Calculated properties

PBE predicts that TiSiC2 (space group P3m1) (-2.4% biaxial strain in the (0001) plane) has a lattice constant a of 3.171 Å, a lattice constant c of 5.286 Å, a density of 3.607 g/cm³, a mean distance to the nearest neighbour of 1.916 Å, a shortest distance from Si to its first shell of neighbours of 1.892 Å and a longest distance from Si to its first shell of neighbours of 1.910 Å.
PBEsol predicts that Sc2GaAlO6 (space group P-6m2) (-1.6% uniaxial strain along [0001]) has a lattice constant a of 3.271 Å, a lattice constant c of 11.42 Å, a density of 4.434 g/cm³, a mean distance to the nearest neighbour of 1.930 Å, a shortest distance from Ga to its first shell of neighbours of 1.889 Å and a longest distance from Ga to its first shell of neighbours of 1.942 Å.
PBEsol gives Hf₂Zr₂CN₃ (space group R3m) (+3% [0001] uniaxial strain) a lattice constant a of 3.195 Å, a lattice constant c of 32.52 Å, a density of 10.28 g/cm³, a mean distance to the nearest neighbour of 2.266 Å, a shortest distance from Hf to its first shell of neighbours of 2.236 Å and a longest distance from Hf to its first shell of neighbours of 2.325 Å.
PBE+U gives Gd3Hf2AuBi3 (space group P63/mcm) a lattice constant a of 9.325 Å and a lattice constant c of 6.216 Å.
PBEsol gives YSc (space group P6̄m2) a lattice constant a of 3.446 Å, a lattice constant c of 5.317 Å, a density of 4.064 g/cm³, a mean distance to the nearest neighbour of 3.321 Å, a shortest distance from Sc to its first shell of neighbours of 3.321 Å and a longest distance from Sc to its first shell of neighbours of 3.446 Å.
r2SCAN predicts that Nb₂CN (space group Pm) (under biaxial strain of -2% in the (100) plane) has a lattice constant a of 6.391 Å, a lattice constant b of 3.084 Å, a lattice constant c of 8.755 Å, a density of 8.153 g/cm³, a mean distance to the nearest neighbour of 2.166 Å and a longest distance from Nb to its first shell of neighbours of 2.303 Å.
PBE predicts that BaYAs (space group I4/mmm) (under biaxial strain of +2% in the (110) plane) has a lattice constant a of 4.487 Å, a lattice constant c of 17.93 Å, a density of 5.543 g/cm³, a mean distance to the nearest neighbour of 2.970 Å, a shortest distance from As to its first shell of neighbours of 2.890 Å and a longest distance from As to its first shell of neighbours of 3.541 Å.
PBE gives BiNiO₃ (space group P4mm) a lattice constant a of 3.774 Å, a lattice constant c of 4.141 Å, a density of 8.888 g/cm³ and a mean distance to the nearest neighbour of 2.010 Å.
PBEsol gives In₂Ga₃AlAs₆ (space group P3m1) (under biaxial strain of -0.5% in the (0001) plane) a lattice constant a of 4.085 Å, a lattice constant c of 20.23 Å, a density of 5.198 g/cm³, a mean distance to the nearest neighbour of 2.476 Å, a shortest distance from As to its first shell of neighbours of 2.442 Å and a longest distance from As to its first shell of neighbours of 2.626 Å.
PBE gives KSn2Cl5 (space group I4/mcm) (at 1 GPa) a lattice constant a of 7.964 Å, a lattice constant c of 13.91 Å, a density of 3.416 g/cm³, a mean distance to the nearest neighbour of 2.768 Å, a shortest distance from K to its first shell of neighbours of 3.373 Å and a longest distance from K to its first shell of neighbours of 3.478 Å.
rev-vdW-DF2 predicts that CuFeOTe (space group P4/nmm) (under biaxial strain of +1.2% in the (001) plane) has a lattice constant a of 3.925 Å, a lattice constant c of 9.487 Å, a density of 5.974 g/cm³, a mean distance to the nearest neighbour of 2.298 Å, a shortest distance from Cu to its first shell of neighbours of 2.622 Å and a longest distance from Cu to its first shell of neighbours of 2.776 Å.
PBEsol gives AgCu₄NiSn₂ (space group R3m) (at a pressure of 4 GPa) a lattice constant a of 4.286 Å, a lattice constant c of 21.09 Å, a density of 9.771 g/cm³, a mean distance to the nearest neighbour of 2.550 Å, a shortest distance from Ni to its first shell of neighbours of 2.467 Å and a longest distance from Ni to its first shell of neighbours of 2.619 Å.
PBE+D3(BJ) gives SbSBr (space group Pnma) a lattice constant a of 8.185 Å, a lattice constant b of 3.930 Å, a lattice constant c of 9.728 Å, a density of 4.961 g/cm³ and a mean distance to the nearest neighbour of 2.656 Å. Measurements on it find a = 8.2, b = 3.95, c = 9.7 Å (diffraction, on the paper's own axes) and a density of 4.94 g/cm³ (298 K, X-ray).
PBEsol predicts that ordered Si₀.₅Sn₀.₅ (space group Imm2) (under biaxial strain of -1.2% in the (001) plane) has a lattice constant a of 4.144 Å, a lattice constant b of 4.196 Å, a lattice constant c of 18.18 Å, a density of 4.625 g/cm³, a mean distance to the nearest neighbour of 2.522 Å and a shortest distance from Sn to its first shell of neighbours of 2.571 Å.
PBEsol gives Ta3NbO10 (space group Amm2) (+0.5% uniaxial strain along [100]) a lattice constant a of 7.178 Å, a lattice constant b of 7.142 Å, a lattice constant c of 9.450 Å, a density of 5.455 g/cm³, a mean distance to the nearest neighbour of 1.867 Å and a shortest distance from Nb to its first shell of neighbours of 1.855 Å.
PBE predicts that ordered Ta₀.₅Nb₀.₅O₂ (space group P4̄2₁m) has a lattice constant a of 4.966 Å, a lattice constant c of 5.836 Å, a density of 7.795 g/cm³, a mean distance to the nearest neighbour of 2.028 Å, a shortest distance from Ta to its first shell of neighbours of 2.026 Å and a longest distance from Ta to its first shell of neighbours of 2.070 Å.
PBEsol gives Li₂TaNbO₆ (space group R3̄) (+2% [112̄0] uniaxial strain) a lattice constant a of 5.185 Å, a lattice constant c of 13.64 Å, a density of 5.957 g/cm³, a mean distance to the nearest neighbour of 1.985 Å, a shortest distance from Ta to its first shell of neighbours of 1.983 Å and a longest distance from Ta to its first shell of neighbours of 1.991 Å.
PBE predicts that Si₃Ge₂Sn (space group P3m1) (-0.5% [0001] uniaxial strain) has a lattice constant a of 4.067 Å, a lattice constant c of 9.974 Å, a density of 4.047 g/cm³, a mean distance to the nearest neighbour of 2.451 Å, a shortest distance from Ge to its first shell of neighbours of 2.405 Å and a longest distance from Ge to its first shell of neighbours of 2.572 Å.
PBEsol predicts that LiLaZn₄Ge₄ (space group P4mm) (-3% [110] uniaxial strain) has a lattice constant a of 4.196 Å, a lattice constant c of 10.56 Å, a density of 6.237 g/cm³, a mean distance to the nearest neighbour of 2.584 Å, a shortest distance from Ge to its first shell of neighbours of 2.379 Å and a longest distance from Ge to its first shell of neighbours of 2.593 Å.
PBE gives artroeite (H₂PbAlO₂F₃) (under biaxial strain of +2.4% in the (001) plane) a lattice constant a of 5.169 Å, a lattice constant b of 6.629 Å, a lattice constant c of 6.854 Å, a density of 5.026 g/cm³, a mean distance to the nearest neighbour of 1.513 Å and a shortest distance from O to its first shell of neighbours of 0.980 Å. In the lab, H2PbAlO2F3 (P-1) shows a = 6.27, b = 6.821, c = 5.057 Å (X-ray diffraction, on the paper's own axes). In the lab, unstrained H2PbAlO2F3 (artroeite, P-1) shows a density of 5.47 g/cm³ (single crystal, X-ray cell).